Calculated properties

MnFeNi6 (Fm-3m) was studied in PBE, where its net magnetization equals 1.21 μB/atom.
Within PBE, Ge (P63/mmc) is found to have a density ρ of 6.226 g/cm3, an average distance from each atom to its closest neighbor of 2.989 Å, a unit-cell parameter a of 2.989 Å, a c-axis lattice parameter of 10.01 Å and an average Ge-site bond length (12 nearest neighbors) of 3.015 Å. Experimentally, Ge (Fd-3m) has a density of 5.36 g/cm³ (298 K). Experimentally, Ge (P63/mmc) has a = 3.986, c = 6.577 Å (nanostructure, synchrotron X-ray diffraction).
IrPtCo2Cu2 (P3m1) (+0.5% uniaxial deformation along [0001]) was studied in PBEsol, where its V/N equals 12.5 Å³ per atom.
ZrPtGe (F-43m) (at p = 2 GPa) was studied in PBEsol (remark: without LO-TO splitting), where its highest Γ-point phonon frequency equals 218 cm⁻¹.
Within GFN1-xTB (tight binding), Si5C7 (Cm) (biaxially strained by +0.5% in the (010) plane) is found to have a density of states N(E) averaged over approximately EF ± 0.4 eV of 0.120 states/eV per atom.
Within PBE0@PBE, GeSiC2 (P-6m2) (biaxially strained by -0.75% in the (0001) plane) is found to have a computed energy band gap of 2.81 eV.
Within PBEsol, Zn2Ga3AlO8 (R-3m) is found to have a unit-cell parameter a of 5.877 Å, a c-axis lattice parameter of 14.28 Å, a density ρ of 5.770 g/cm3, an average distance from each atom to its closest neighbor of 1.952 Å, a smallest first-neighbour distance of oxygen of 1.933 Å and a longest O bond length in the first coordination shell of 1.998 Å.
AuAgHg2 (Pmm2) was studied in MACE-MPA-0 (machine-learned potential), where its lowest ω_opt(Γ) (< 0 if imaginary) equals 32.71 cm⁻¹.
Within PBEsol, Fe2CoMn (P4/mmm) (remark: doubtful) is found to have a density ρ of 9.068 g/cm3, an average distance from each atom to its closest neighbor of 2.435 Å, a unit-cell parameter a of 2.435 Å, a c-axis lattice parameter of 6.969 Å and an average Mn-site bond length (12 nearest neighbors) of 2.443 Å.
Within PBE, LiCa2BiO4 (P4/mmm) is found to have a V/N of 15.0 Å³ per atom.
Within LDA, NiSi (Pmmn) is found to have a lowest ω_opt(Γ) (< 0 if imaginary) of 180.7 cm⁻¹.
Within r2SCAN, Sr2HfPbO6 (I4/m) (constrained to the Sr2HfRuO6 lattice) is found to have an average distance from each atom to its closest neighbor of 2.109 Å and an average Pb-site bond length (6 nearest neighbors) of 2.087 Å.